## CGeSiSn [Cm, no. 8], at 10 gigapascals
r²SCAN results
volume: 16.3 Å^3/atom

## GeSi3O8 [Immm]
HSE results
calculated band gap: 6.01 eV

## PdAu2Ag2Sb [P-4m2]
DFT-LDA results
lattice parameter a: 4.117 Å
c-axis lattice parameter: 7.057 Å
theoretical density: 11.63 g/cm³
mean nearest-neighbour distance: 2.700 Å
minimum distance from Pd to its nearest neighbors: 2.678 Å
distance from palladium to the furthest atom in its first coordination sphere: 2.911 Å

## InGaN2 [Pmn21], +1% biaxial strain in the (001) plane
GFN1-xTB (tight binding) results
E_strained − E_unstrained: 1.616 meV per atom
avg. in-plane stress (+ = tension): 1.696 GPa

## wurtzite InSb [P63mc]
GGA-PBE results
lowest zone-centre optic mode frequency (negative when imaginary): 25.16 cm⁻¹

## WO3 (tungsten trioxide) [Cmcm, no. 63], sheared by +4.5% between the [001] and [100] axes
r²SCAN results
E_strained − E_unstrained: 6.166 meV per atom
shear stress τ: 3.124 GPa

## FeO3Sb [R3c, no. 161]
HSEsol results
calculated minimum vertical band gap: 3.455 eV
highest spin magnetic moment among all atomic sites: 3.908 μ_B

## ZnAl2S4 (zinc thioaluminate) [Fd-3m, no. 227]
PBE0@PBE results
calculated minimum vertical band gap: 4.157 eV

## MnPdF4 [Cmmm]
MACE-MPA-0 (machine-learned potential) results
lowest zone-centre optic mode frequency (negative when imaginary): 73.12 cm⁻¹

## In5GaSe6, sheet
GGA-PBE results
remark: doubtful
E_vac − E_VBM: 5.95 eV

## MnO3Zn [R32, no. 155], under biaxial strain of -3% in the (0001) plane
DFT-LDA results
electron effective mass: 2.93 m0

## F3La2Lu2N3 [Pm, no. 6], +2% biaxial strain parallel to (001), zero out-of-plane strain
HSEsol results
calculated minimum vertical band gap: 3.009 eV

## Co3K2O6Pd [C2/m, no. 12]
r²SCAN results
net magnetization: 0.25 μ_B/atom

## HfGeSi2O8 [I-4m2], -1% biaxial strain in the (001) plane
GGA-PBEsol results
electron effective mass: 0.37 m0

## AlBNP [P-6m2, no. 187], under biaxial strain of +1% in the (0001) plane
PBE+D3 results
E_strained − E_unstrained: 5.082 meV per atom
avg. in-plane stress (+ = tension): 5.439 GPa

## wurtzite magnesium selenide [P63mc, no. 186], sheared by +5.4% between the [0001] and [11-20] axes
GLLB-SC results
calculated band gap: 4.86 eV
experimental value: unstrained MgSe (zinc blende, F-43m): band gap 4.05 eV (300 K)

## WMo6 [Fmmm], +2.25% biaxial strain in the (001) plane
r2SCAN+rVV10 results
DOS near E_F (about ±0.2 eV): 0.520 states/eV per atom
E_strained − E_unstrained: 21.82 meV per atom
avg. in-plane stress (+ = tension): 9.648 GPa

## InGaAsI [P-6m2]
DFT-LDA results
remark: doubtful: it relaxed to a cell whose proportions differ from the given one's by over 8%
DOS near E_F (about ±0.2 eV): 0.461 states/eV per atom

## GeSi3Ti2V2 [Pm, no. 6], [010] axis strained uniaxially by +1%
r²SCAN results
DOS near E_F (about ±0.2 eV): 0.638 states/eV per atom
E_strained − E_unstrained: 0.869 meV per atom
uniaxial stress (tension positive): 1.925 GPa

## Ag3Au [P63/mmc, no. 194]
GGA-PBE results
formation enthalpy: -0.04 eV per atom

## CN3Nb4 [Pmm2, no. 25], at 3 gigapascals
GGA-PBE results
DOS near E_F (about ±0.2 eV): 0.388 states/eV per atom

## AgCoMn2Sb2 [R3m, no. 160]
GGA-PBEsol results
DOS near E_F (about ±0.2 eV): 0.337 states/eV per atom
spin polarisation near the Fermi level: 70.36 %
highest spin magnetic moment among all atomic sites: 3.808 μ_B

## Ni3Pd2PtSi3 [Amm2, no. 38], sheared by +3.38% between the [010] and [001] axes
MACE-MPA-0 (machine-learned potential) results
E_strained − E_unstrained: 2.849 meV per atom
shear stress τ: 2.112 GPa

## AlHf2LiO6 [Pmm2, no. 25]
GW (G₀W₀@PBE) results
calculated band gap: 3.64 eV

## N6Nb3Ta2Zr [C2/m, no. 12]
PET-MAD-S 1.6 (machine-learned potential) results
volume: 11.0 Å^3/atom

## Ba3B6Ge2O16 [P-1], +2% biaxial strain in the (001) plane
GGA-PBEsol results
volume: 12.2 Å^3/atom
experimental value: unstrained Ba3B6Ge2O16 (P-1): volume 11.74 Å³/atom (293 K, diffraction)

## Ge3Si [P-6m2], +2% uniaxial strain along [0001], other dimensions held
PET-OMAD-S (machine-learned potential) results
E_strained − E_unstrained: 4.035 meV per atom
uniaxial stress (tension positive): 2.849 GPa

## HfO8Ti2Zr [I-4, no. 82]
GW (G₀W₀@PBEsol) results
calculated minimum vertical band gap: 5.223 eV

## Pb2TiTaO6 [P4/mmm], +1.6% uniaxial strain along [110]
GGA-PBEsol results
DOS near E_F (about ±0.2 eV): 0.291 states/eV per atom
E_strained − E_unstrained: 1.193 meV per atom
uniaxial stress (tension positive): 2.360 GPa

## ordered Sn0.5Si0.5Pb4 [Cm, no. 8]
GGA-PBEsol results
remark: without LO-TO splitting
highest optical phonon frequency at Γ: 263 cm⁻¹

## GeHfSi7Ti7 [Pm, no. 6], under biaxial strain of +4.5% in the (001) plane
PET-OMat-S (machine-learned potential) results
volume: 16.4 Å^3/atom

## SnSi3Ge4 [Amm2], -3% biaxial strain in the (001) plane, other dimensions held
GGA-PBE results
remark: doubtful
E_strained − E_unstrained: 21.93 meV per atom